We ran HSEsol+SOC on a (11-20) slab of BaPd2Ga [#166] (4.4 Å thick) (remark: doubtful) and found that its density of states within about 0.2 eV of the Fermi level is 0.539 states/eV per atom.
We ran PET-MAD-S 1.6 (machine-learned potential) on Mg3La3Cu3As2P4 [#8] and found that its bulk modulus is 70 GPa.
We ran DFT-PBEsol on scheelite-type BaWO4 [I41/a] and found that its formation energy is -2.70 eV/atom. Experiment gives it a formation enthalpy of -407.7 kcal/mol (298 K).
When RuWO5 [#51] is calculated with CHGNet 0.3.0 (machine-learned potential), the shear modulus (Hill average) is 37.91 GPa, the Young's modulus (Hill average) is 104.5 GPa, the Poisson's ratio (Hill average) is 0.379, the longitudinal speed of sound in a polycrystal is 5.532 km/s, the transverse speed of sound in a polycrystal is 2.444 km/s and the elastic Debye temperature is 343.7 K.
When an Al-on-Sn substitution (Al_{Sn}) (site 1 of 3) in Ba2CuZn3Sn4 [#21] (1 out of 12) is calculated with hybrid DFT (HSE06) (remark: doubtful), the density of states within about 0.4 eV of the Fermi level is 0.278 states/eV per atom.
We ran DFT (LDA) on the (100) surface of ZrTiCu [P4/nmm] (6.1 Å film) (remark: doubtful: it includes the strain energy of another functional's geometry) and found that its surface energy is 2.30 J/m2.
We ran rVV10 on an Ir-on-In substitution (Ir_{In}) (site 2 of 2) in epsilon-InSe [#187] (1 out of 16) (remark: doubtful) and found that its substitution energy is 2.36 eV.
We ran hybrid DFT (HSE06) on a (110) slab of RhAg3Zn4 [#123] (10.8 Å thick) (remark: doubtful: it includes the strain energy of another functional's geometry) and found that its surface energy is 1.14 J/m2.
We ran DFT-PBEsol on the (001) surface of cotunnite PbCl2 [Pnma] (5.0 Å film) and found that its ionization energy is 7.23 eV.
We ran PBEsol+D3(BJ) on a neutral Al vacancy (site 1 of 3) in Ga2Al3P4As [Imm2] (30-atom cell) and found that its theoretical widest gap near the Fermi level is 1.008 eV and its theoretical gap between filled and empty levels is 0.000 eV.
We ran AM05 on Cu2HgSnSeS3 [#8] (remark: doubtful: it includes the strain energy of another functional's geometry) and found that its formation energy is -0.27 eV/atom.
We ran DFT (r2SCAN) on Sn substituting for Ga in Ti2GaN [P63/mmc] (1 in 8) and found that its lattice constant a is 3.001 Å, its lattice constant c is 13.38 Å, its mean distance from the doped site to its 12 nearest neighbours is 2.916 Å and its change in volume per atom is 1.235 %.
When a (100) slab of ZrTiO4 [#113] (9.4 Å thick) is calculated with rSCAN, the electron affinity is 4.46 eV.
When a (10-10) slab of Ca3IrAl3Si2 [#189] (17.8 Å thick) is calculated with HISS+SOC (remark: doubtful: it includes the strain energy of another functional's geometry), the surface energy is 1.09 J/m2.
We ran r2SCAN+D3(BJ) on AuSb2F12 [#2] and found that its lattice constant a is 5.116 Å, its lattice constant b is 5.370 Å and its lattice constant c is 8.587 Å. In experiments on it, a = 5.3, b = 5.438, c = 8.768 Å (on the paper's own axes).
We ran hybrid DFT (HSE06) on As substituting for O (3-fold site) in ScIn2AlO6 [C2/m] (1 in 24) and found that its lattice constant a is 9.515 Å, its lattice constant b is 5.449 Å, its lattice constant c is 5.218 Å, its mean distance from the doped site to its 3 nearest neighbours is 2.477 Å and its change in volume per atom is 5.426 %.
We ran DFT (r2SCAN) on a neutral vacant Bi site (Va_{Bi}) in FeBiO4 [#65] (24-site supercell) and found that its mean outward shift of the defect site's first shell of neighbours is 0.169 Å and its largest shift of a host atom is 0.235 Å.
When a neutral interstitial Li atom (Li_{i}) in double perovskite Sr2CoNbO6 [#225] (40-site supercell) is calculated with mBEEF, the net spin moment of the cell is 15 μB and the largest spin moment on one atom is 3.008 μB.
We ran hybrid DFT (HSE06) on InSbGeTe4 [#160] and found that its theoretical band gap is 0.46 eV.
We ran optB86b-vdW on Ta2W3S5Se5 [#8] and found that its density of states within about 0.4 eV of the Fermi level is 0.258 states/eV per atom.
When a N-on-O substitution (N_{O}) (site 2 of 2) in LiRuO3 [#12] (doped with 16.7% nitrogen) is calculated with PBEsol+DMFT, the largest lasting moment of a d shell in the paramagnet is 0.521 μB and the largest instantaneous moment of a d shell is 1.711 μB.
We ran DFT (r2SCAN) on a (001) slab of TaPt2 [#139] (16.8 Å thick) and found that its work function is 5.38 eV.
We ran r2SCAN+rVV10 on Sn4Zn4Te5Se3 [Cmm2] (remark: doubtful: the k-mesh, or the interpolation on it, may be too coarse) and found that its reflectance at 589 nm is 46.50 %, its refractive index at 589 nm is 3.487 and its extinction coefficient at 589 nm is 2.437.
We ran r2SCAN-L on a neutral Te vacancy (site 3 of 5) in Zr2Pd3Te10 [P-1] (30-atom cell, from the pure elements) (remark: doubtful: it includes the strain energy of another functional's geometry) and found that its formation energy is 0.09 eV.